Computed values

Within DFT-r2SCAN, BK₂O₃Rb (space group #59) is found to have a V/N of 27.3 A^3/atom.
NaCuCo₂O₄ (sodium copper cobalt oxide) (space group #164) was studied in DFT-r2SCAN, where its V/N equals 9.5 A^3/atom.
K₂Na₂Au₃ intermetallic (space group #191) was studied in DFT-PBE, where its V/N equals 26.3 A^3/atom.
ScMn₃FeIr₅ intermetallic (space group #109) was studied in DFT-PBE, where its V/N equals 14.1 A^3/atom.
F₃K₃O₃W (space group #107) was studied in r2SCAN+rVV10, where its V/N equals 17.5 A^3/atom.
Within DFT-r2SCAN, PrMg4Zn (space group R3m) is found to have a V/N of 23.4 A^3/atom.
strontium metaniobate (space group #25) was studied in DFT-r2SCAN, where its V/N equals 13.9 A^3/atom. Experimentally, SrNb2O6 (P21/c) has a volume of 13.18 Å³/atom (diffraction).
Within DFT-r2SCAN, magnesium metavanadate (space group #15) is found to have a V/N of 13.5 A^3/atom. Measurements on MgV2O6 (C2/m) find a volume of 11.28 Å³/atom (diffraction).
strontium dihydroxide (space group #164) was studied in r2SCAN+rVV10, where its V/N equals 12.4 A^3/atom.
Within DFT-PBE, herzenbergite (tin(II) sulfide) is found to have a V/N of 25.7 A^3/atom. Experiment gives it a volume of 24.31 Å³/atom (diffraction).
hafnium(III) fluoride (space group #193) was studied in r2SCAN+rVV10, where its V/N equals 14.1 A^3/atom.
LaPt3As (space group P4/nmm) was studied in DFT-r2SCAN, where its V/N equals 19.3 A^3/atom.